Calculated properties

According to HSE06, Rb2LiSb in Cmcm has a formation energy of -0.53 eV atom⁻¹.
According to r2SCAN+SOC, Sb2S2Te in R3m, No. 160 (remark: doubtful: it includes the strain energy of another functional's geometry) has a formation energy of -0.20 eV atom⁻¹.
According to SevenNet-l3i5 (machine-learned potential), Pd6GeSi2 in P-6, No. 174 has a bulk modulus K of 168 GPa.
According to PBEsol, V2Al5Zn in Cmmm, No. 65 has an atomic volume of 14.3 Å3/atom.
According to r2SCAN, B2NP in P-4m2, No. 115 (-2% (001) biaxial strain) has a unit-cell edge length a of 2.844 Å, a lattice parameter c of 4.171 Å, a ρ of 3.278 g/cm^3, a nearest-neighbor distance averaged over all atoms of 1.717 Å, a shortest bond length from N to its first coordination sphere of 1.664 Å and a distance from nitrogen to the furthest atom in its first coordination sphere of 1.664 Å.
According to CAM-B3LYP, LaGe2NbO8 in I-4, No. 82 has a bulk modulus K of 197 GPa.
At the PET-MAD-S 1.6 (machine-learned potential) level, Ag6AsPS8 in Pm, No. 6 shows a bulk modulus K of 47 GPa.
At the LDA+SOC level, Au2CdI4 in I-42m, No. 121 shows a formation energy of -0.41 eV atom⁻¹.
According to AM05, TiVB4 in P6/mmm, No. 191 has a density of states N(E) averaged over approximately EF ± 0.2 eV of 0.313 states/eV per atom.
According to HSE06, GaAlSb2 in Pmm2, No. 25 has a calculated direct band gap of 1.338 eV.
At the PBEsol level, Al2B4As3PSb2 in Cm, No. 8 shows a formation energy of 0.08 eV atom⁻¹.
According to r2SCAN+rVV10, AlGeTe3 in C2/m, No. 12 (remark: doubtful) has an average electron effective mass of 0.34 mₑ.
According to PBEsol+SOC, GeS in P213, No. 198 has an atomic volume of 19.0 Å3/atom. As measured, GeS (Pnma) has a volume of 20.48 Å³/atom (diffraction).
According to HSE06, Ga2SSe2 in Imm2, No. 44 has a calculated Eg of 2.38 eV.
According to r2SCAN+SOC, InTa3B8 in P6/mmm, No. 191 has a formation energy of -0.43 eV atom⁻¹.
At the PET-MAD-S 1.6 (machine-learned potential) level, Ga5N2As3 in Imm2, No. 44 shows an atomic volume of 17.5 Å3/atom.
At the PET-MAD-S 1.6 (machine-learned potential) level, PtS in P42/m, No. 84 (uniaxial strain ε = -1.5% along [110]) shows a lowest zone-center optical phonon frequency (negative if imaginary) of 84.45 cm⁻¹.
At the PET-MAD-S 1.6 (machine-learned potential) level, ScRhAu2 in P4/mmm, No. 123 (uniaxial strain ε = -1.5% along [110]) (remark: without LO-TO splitting) shows a maximum zone-center phonon frequency (no LO-TO splitting) of 221 cm⁻¹.
According to LDA, WTiRuNi in Pmmm, No. 47 (remark: doubtful: it includes the strain energy of another functional's geometry) has a formation energy of -0.16 eV atom⁻¹.
At the r2SCAN level, stannite Cu2HgSnSe4 in I-42m, No. 121 (uniaxial strain ε = +1% along [110]) shows a mean strain normal to the load axis of -0.330 %.
At the PET-OMAD-S (machine-learned potential) level, TiTaAl2 in Pmmm, No. 47 shows a modulus of rigidity (Hill average) of 68.42 GPa, a modulus of elasticity (Hill average) of 174.2 GPa, a Poisson's ratio (Hill) of 0.273, a polycrystalline P-wave velocity of 5.471 km s⁻¹, a polycrystalline transverse sound velocity of 3.056 km s⁻¹ and an elastic-constant Debye temperature TD of 401.8 K.
According to r2SCAN, In2AlBAs4 in Amm2, No. 38 has a unit-cell edge length a of 3.990 Å, a lattice parameter b of 7.974 Å, a lattice parameter c of 11.57 Å, a ρ of 5.118 g/cm^3, a nearest-neighbor distance averaged over all atoms of 2.332 Å and a shortest bond length from B to its first coordination sphere of 2.149 Å.
According to TM, CO2 in P42/mnm (at 2 GPa) has a calculated Eg of 6.58 eV.
According to r2SCAN+D3(BJ)-ATM, wakefieldite (YVO4) has an atomic volume of 13.2 Å3/atom. In experiments on it, the volume is 13.28 Å³/atom (diffraction).